Simulation summary

Within PET-OMAD-S (machine-learned potential), RbPbTlBr6 (rubidium lead thallium bromide) (P312, #149) is found to have an elastic modulus C44 of 5.88 GPa, a ν (Hill average) of 0.351, an aggregate compressional wave velocity VP of 1.909 km/s, a vt (polycrystal) of 0.916 km/s and a Debye characteristic temperature from elastic data of 90.27 K.
intermetallic VWPt6 (P-6m2, #187) was studied in PET-OMat-S (machine-learned potential), where its elastic modulus C44 equals 76.74 GPa, its ν (Hill average) equals 0.338, its aggregate compressional wave velocity VP equals 4.476 km/s, its vt (polycrystal) equals 2.213 km/s and its Debye characteristic temperature from elastic data equals 298.1 K.
SrBi2ZrO6 (strontium bismuth zirconium oxide) (R3, #146) was studied in SevenNet-0 (machine-learned potential), where its elastic modulus C44 equals 20.95 GPa, its ν (Hill average) equals 0.410, its aggregate compressional wave velocity VP equals 3.442 km/s, its vt (polycrystal) equals 1.342 km/s and its Debye characteristic temperature from elastic data equals 178.6 K.
Within PET-OMAD-S (machine-learned potential), Ca2AuN (calcium gold nitride) (R3m, #160) is found to have an elastic modulus C44 of 31.21 GPa, a ν (Hill average) of 0.278, an aggregate compressional wave velocity VP of 4.009 km/s, a vt (polycrystal) of 2.223 km/s and a Debye characteristic temperature from elastic data of 274.1 K.
platinum digermanide (Fm-3m, #225) was studied in DFT-HSE06, where its elastic modulus C44 equals 13.91 GPa, its ν (Hill average) equals 0.443, its aggregate compressional wave velocity VP equals 3.829 km/s, its vt (polycrystal) equals 1.230 km/s and its Debye characteristic temperature from elastic data equals 159.0 K.
AgMg2GaS4 (I-42m) was studied in SevenNet-0 (machine-learned potential), where its elastic modulus C44 equals 25.70 GPa, its Γ-point frequency of the computational cell's topmost phonon branch equals 313.1 cm⁻¹, its ν (Hill average) equals 0.348, its aggregate compressional wave velocity VP equals 4.916 km/s, its vt (polycrystal) equals 2.376 km/s and its Debye characteristic temperature from elastic data equals 280.8 K.
CuGaSn (F-43m) was studied in DFT (LDA), where its elastic modulus C44 equals 23.58 GPa, its ν (Hill average) equals 0.374, its aggregate compressional wave velocity VP equals 3.972 km/s, its vt (polycrystal) equals 1.780 km/s and its Debye characteristic temperature from elastic data equals 227.8 K.
Within PET-OMAD-S (machine-learned potential), In5Ga2P7 (indium gallium phosphide) (I-4m2, #119) is found to have an elastic modulus C44 of 44.56 GPa, a ν (Hill average) of 0.290, a Vickers hardness HV from an empirical formula of 5.076 GPa, an aggregate compressional wave velocity VP of 4.952 km/s, a vt (polycrystal) of 2.694 km/s and a Debye characteristic temperature from elastic data of 311.0 K.
Within DFT (LDA), intermetallic MgTiIrGa (F-43m, #216) is found to have an elastic modulus C44 of 122.1 GPa and a ν (Hill average) of 0.337.
Within MACE-MPA-0 (machine-learned potential), CuIn4P4Se (R3m) is found to have an elastic modulus C44 of 19.11 GPa, a ν (Hill average) of 0.310, an aggregate compressional wave velocity VP of 4.355 km/s, a vt (polycrystal) of 2.285 km/s and a Debye characteristic temperature from elastic data of 258.2 K.
When CdSe (P63mc) is measured, the C44 is 13.15 GPa (wurtzite, single crystal, 298 K, adiabatic), the Poisson's ratio is 0.37, the longitudinal speed of sound is 3.63 km/s, the transverse speed of sound is 1540 m/s (hexagonal, class 6mm, piezoelectrically stiffened shear mode v4D) and the Debye temperature is 182 K. Within DFT-r2SCAN, wurtzite CdSe (P63mc) is found to have an elastic modulus C44 of 12.93 GPa, a ν (Hill average) of 0.368, an aggregate compressional wave velocity VP of 3.611 km/s, a vt (polycrystal) of 1.651 km/s and a Debye characteristic temperature from elastic data of 180.3 K.
Within PET-MAD-S 1.6 (machine-learned potential), ordered Sc0.5Ga0.125Al0.375N (R3m, #160) is found to have an elastic modulus C44 of 153.8 GPa, a ν (Hill average) of 0.213, an aggregate compressional wave velocity VP of 9.827 km/s, a vt (polycrystal) of 5.934 km/s and a Debye characteristic temperature from elastic data of 910.4 K.
intermetallic LaScIr (P4/nmm, #129) was studied in PET-MAD-S 1.6 (machine-learned potential) (remark: doubtful: it relaxed to a cell whose proportions differ from the given one's by over 8%), where its elastic modulus C44 equals 1.56 GPa and its ν (Hill average) equals 0.445.
intermetallic TiRhAl5 (P4/mmm, #123) was studied in DFT-HSE06, where its elastic modulus C44 equals 71.23 GPa, its ν (Hill average) equals 0.255, its aggregate compressional wave velocity VP equals 7.223 km/s, its vt (polycrystal) equals 4.140 km/s and its Debye characteristic temperature from elastic data equals 544.3 K.
Sc7AlN8 (I4/mmm) was studied in SevenNet-l3i5+D3(BJ) (machine-learned potential), where its elastic modulus C44 equals 151.6 GPa, its ν (Hill average) equals 0.222, its aggregate compressional wave velocity VP equals 9.744 km/s, its vt (polycrystal) equals 5.824 km/s and its Debye characteristic temperature from elastic data equals 865.1 K.
Within EAM (force field), CuPd3Ni4 (R-3m) is found to have an elastic modulus C44 of 42.17 GPa, a Γ-point frequency of the computational cell's topmost phonon branch of 275.2 cm⁻¹, an energy of mixing ΔE_mix (reference states: PdNi and CuNi, both in space group R-3m) of 3.726 meV/atom, a ν (Hill average) of 0.347, an aggregate compressional wave velocity VP of 4.506 km/s and a vt (polycrystal) of 2.181 km/s.
Within PET-OMat-S (machine-learned potential), TaPdGe (tantalum palladium germanide) (P-6m2, #187) is found to have an elastic modulus C44 of 69.24 GPa, a ν (Hill average) of 0.346, an aggregate compressional wave velocity VP of 4.613 km/s, a vt (polycrystal) of 2.237 km/s and a Debye characteristic temperature from elastic data of 296.7 K.
Within EAM (force field), ZrTa2Mo (P4/mmm) (remark: doubtful: it relaxed to a cell whose proportions differ from the given one's by over 8%) is found to have an elastic modulus C44 of 83.68 GPa, a ν (Hill average) of 0.342, an aggregate compressional wave velocity VP of 4.561 km/s, a vt (polycrystal) of 2.237 km/s and a Debye characteristic temperature from elastic data of 284.4 K.
chalcopyrite beryllium silicon nitride was studied in PET-OMAD-S (machine-learned potential), where its elastic modulus C44 equals 222.6 GPa, its ν (Hill average) equals 0.206, its aggregate compressional wave velocity VP equals 11.66 km/s, its vt (polycrystal) equals 7.095 km/s and its Debye characteristic temperature from elastic data equals 1151 K.
Measurements on MgSiO3 (Pbca) find a Debye temperature of 732 K (single crystal, from elastic constants, mean sound speed from measured single-crystal elastic constants). Measurements on MgSiO3 (bridgmanite, Pnma) find a longitudinal speed of sound of 10.94 km/s. Measurements on MgSiO3 (enstatite, Pbca) find a Poisson's ratio of 0.22. Measurements on MgSiO3 (perovskite, Pnma) find a transverse speed of sound of 6.57 km/s (298 K, Brillouin scattering). Within rigid-ion Morse (force field), magnesium metasilicate (R3c, #161) is found to have an elastic modulus C44 of 77.37 GPa, a ν (Hill average) of 0.305, an aggregate compressional wave velocity VP of 9.424 km/s, a vt (polycrystal) of 4.992 km/s and a Debye characteristic temperature from elastic data of 801.7 K.
defect chalcopyrite zinc gallium selenide was studied in PET-OMAD-S (machine-learned potential), where its elastic modulus C44 equals 37.31 GPa, its Γ-point frequency of the computational cell's topmost phonon branch equals 253.3 cm⁻¹, its ν (Hill average) equals 0.230, its aggregate compressional wave velocity VP equals 3.823 km/s, its vt (polycrystal) equals 2.265 km/s and its Debye characteristic temperature from elastic data equals 260.7 K.
SrAgCuSi2 (strontium silver copper silicide) (I-4m2, #119) was studied in SevenNet-l3i5 (machine-learned potential), where its elastic modulus C44 equals 37.26 GPa, its ν (Hill average) equals 0.319, its aggregate compressional wave velocity VP equals 4.599 km/s, its vt (polycrystal) equals 2.372 km/s and its Debye characteristic temperature from elastic data equals 295.8 K.
BaCaAuAg (F-43m) was studied in DFT-PBEsol, where its elastic modulus C44 equals 9.32 GPa, its ħω_p (directional average) equals 4.459 eV, its mean ρ0 × λ over crystal directions equals 14.11 10⁻¹⁶ Ω m², its ν (Hill average) equals 0.371, its aggregate compressional wave velocity VP equals 2.734 km/s and its vt (polycrystal) equals 1.238 km/s.
Within MACE-MPA-0+D3(BJ) (machine-learned potential), La2YScO6 (P-6m2) is found to have an elastic modulus C44 of 23.97 GPa, a Γ-point frequency of the computational cell's topmost phonon branch of 628.1 cm⁻¹, an energy of mixing ΔE_mix (reference states: LaYO3 and LaScO3, both in space group P-6m2) of 17.70 meV/atom, a ν (Hill average) of 0.358, an aggregate compressional wave velocity VP of 5.961 km/s and a vt (polycrystal) of 2.805 km/s.